Task: estimate the GGA-PBE result for Cd5Se2Te3 [I-4m2] (at 1 GPa).
Answer: calculated smallest direct gap 0.488 eV

Experiment gives Sn3N4 (Fd-3m) a band gap of 1.6 eV (powder, soft X-ray absorption and emission spectroscopy).
Q: What does PBE0 give for beta-tritin tetranitride?
A: The calculated smallest direct gap is 2.071 eV.

Task: estimate the GW (G₀W₀@PBE) result for cubic caesium lead bromide.
Answer: calculated smallest direct gap 2.422 eV

In experiments on unstrained CdF2 (Fm-3m), the smallest direct gap is 8.7 eV.
Q: What does GW (G₀W₀@PBE) give for fluorite cadmium difluoride (on the lattice of CaF2)?
A: The calculated smallest direct gap is 6.236 eV.

Task: estimate the r²SCANh result for ScTaCl8 [P2, monoclinic] (+4.5% shear strain between [010] and [100]).
Answer: calculated smallest direct gap 3.121 eV

Task: estimate the DFT-LDA result for calcium dicarbide-II [C2/c, monoclinic].
Answer: calculated smallest direct gap 2.514 eV

Q: What does rev-vdW-DF2 give for ordered SnS1.5Se0.5 [P3m1, trigonal] (+1.5% biaxial strain in the (0001) plane, other dimensions held)?
A: The calculated smallest direct gap is 0.878 eV.

Task: estimate the HSE06@PBE result for CaMg2Sb2 [P-3m1, trigonal] (-0.75% biaxial strain in the (0001) plane).
Answer: calculated smallest direct gap 2.158 eV

Q: What does HSE06 hybrid DFT give for Zn2TiGeO6 [R3]?
A: The calculated smallest direct gap is 4.698 eV.

Q: What does HSE06@PBE give for GaB3N3P [Pmm2] (at 2 GPa)?
A: The calculated smallest direct gap is 2.595 eV.

Q: What does PBE0@PBE give for WSeTe [R3m, rhombohedral]?
A: The calculated smallest direct gap is 2.604 eV.

Task: estimate the PBE+D3(BJ) result for CdHgPCl [Pmm2, orthorhombic] (+2.4% biaxial strain in the (010) plane).
Answer: calculated smallest direct gap 1.107 eV

Q: What does PBE0@PBE give for ordered MoS1.5Se0.5 [P3m1, trigonal] (-1.5% biaxial strain in the (0001) plane)?
A: The calculated smallest direct gap is 2.854 eV.

Q: What does GGA-PBEsol give for ScB4N5 [R3m, rhombohedral]?
A: The calculated smallest direct gap is 2.045 eV.

Q: What does HSE06@PBE give for ordered In0.5Al0.5Sb [Cm, monoclinic] (+0.75% biaxial strain in the (010) plane)?
A: The calculated smallest direct gap is 1.040 eV.

Q: What does DFT-LDA give for W2SSe3 [P3m1]?
A: The calculated smallest direct gap is 1.375 eV.

Q: What does GGA-PBEsol give for a free-standing 2D crystal of ordered AlSe0.5S0.5?
A: The calculated smallest direct gap is 2.626 eV.

Task: estimate the GW (G₀W₀@PBE) result for Ga2B2N3As [Pmm2].
Answer: calculated smallest direct gap 2.187 eV

Experiment gives TiO2 (anatase, I41/amd) a smallest direct gap of 3.5 eV.
Task: estimate the HSE03 result for titanium(IV) oxide [P42/nmc, tetragonal].
Answer: calculated smallest direct gap 3.766 eV

Task: estimate the GGA-PBEsol result for Bi2Al4O9 [Pbam].
Answer: calculated smallest direct gap 2.679 eV

Task: estimate the GGA-PBEsol result for LiNbO2 [P63/mmc] (-1% biaxial strain in the (0001) plane).
Answer: calculated smallest direct gap 1.690 eV

Q: What does PBE0@PBE give for HfZrO4 [Pmmn] (+1.5% biaxial strain in the (001) plane)?
A: The calculated smallest direct gap is 6.806 eV.

Q: What does GGA-PBEsol give for Mg2Cd2Se3Te [P3m1, trigonal]?
A: The calculated smallest direct gap is 0.810 eV.

Q: What does GGA-PBE give for HfZrSi2O8 [I-4m2]?
A: The calculated smallest direct gap is 5.017 eV.

Task: estimate the HSE06@PBE result for ordered MgS0.875Se0.125 [P3m1, trigonal] (-1% uniaxial strain along [0001]).
Answer: calculated smallest direct gap 3.794 eV

Q: What does HSE06@PBE give for Li2TaNbO6 [R3, rhombohedral]?
A: The calculated smallest direct gap is 5.475 eV.

Q: What does HSE06@PBE give for zinc silicon nitride [R3m, rhombohedral] (-2.4% biaxial strain in the (0001) plane, other dimensions held)?
A: The calculated smallest direct gap is 2.474 eV.

As measured, Ta2O5 (Amm2) has a band gap of 4.0 eV (powder, diffuse reflectance).
Q: What does DFT-LDA give for ditantalum pentoxide [Pbam, orthorhombic]?
A: The calculated smallest direct gap is 2.919 eV.

Q: What does LAK give for Sc2Ge2S5 [P-3m1, trigonal]?
A: The calculated smallest direct gap is 1.332 eV.

Experiment gives Na3Sb (hexagonal, Na3As type, P63/mmc) a band gap of 1.1 eV (n-type).
Task: estimate the PBE+D3(BJ) result for hexagonal trisodium antimonide (at 6 GPa).
Answer: calculated smallest direct gap 1.158 eV

Task: estimate the HSE06@PBE result for salt of tartar [P21/c, monoclinic].
Answer: calculated smallest direct gap 5.837 eV

Q: What does HSE06 hybrid DFT give for yttrium monoaluminate [R-3c, rhombohedral]?
A: The calculated smallest direct gap is 6.800 eV.